Simulation summary

Compound	Symmetry	System	Functional	Remark	Result	measured
FeMn	Pmmn	(1 0 0)-oriented surface	DFT (r2SCAN)	-	specific surface energy 2.0 J/m²	-
V7LiAs8	C2/m	-	DFT (r2SCAN)	-	ferromagnetic stabilization energy relative to the lowest competing magnetic order -31 meV per magnetic atom	-
Mn3P2	R32	-	DFT (r2SCAN)	-	net magnetization μ₀M with unconstrained spin directions 0.00 T; energy of the FM state above the lowest magnetic order (collinear or noncollinear) 285 meV per magnetic atom	-
L21 TiMn2Si	-	-	DFT (r2SCAN)	-	modulus of elasticity in shear 105 GPa; Young modulus 270 GPa	-
ZnScNb2N5	R3m	-	DFT (r2SCAN)	-	net spin moment 0.0 μ_B/atom	-
ScB	Pmmm	-	DFT (r2SCAN)	-	theoretical density 3.39 g/cm³; energy relative to competing phases 84 meV per atom; atomisation energy per atom 5.70 eV atom⁻¹; DOS at the Fermi level 0.37 per eV per atom	-
TiYN2	P4/n	-	DFT (r2SCAN)	-	formation energy per atom -1.8 eV atom⁻¹	-
cubic SrTiO3	Pm-3m	-	DFT (r2SCAN)	-	modulus of elasticity in shear 122 GPa; Young modulus 302 GPa	shear modulus 117 GPa (perovskite, isotropic aggregate value), Young's modulus 285 GPa
NbSbO5	P21/c	spin-restricted	r²SCAN+rVV10	-	formation energy per atom -2.2 eV atom⁻¹	-
AlAg3Ge2	P-4m2	-	DFT (r2SCAN)	-	cell volume per atom 19 Å³ per atom	-
Al2SbAs	R3m	-	r²SCAN+rVV10	-	incompressibility 65 GPa	-
OsKCs2O6	Pmn21	-	DFT (r2SCAN)	the magnetic order is undecided	maximum local moment m_max 0.79 μ_B; J_s 0.06 T; ferromagnetic stabilization energy relative to the lowest competing magnetic order 0.0 meV per magnetic atom	-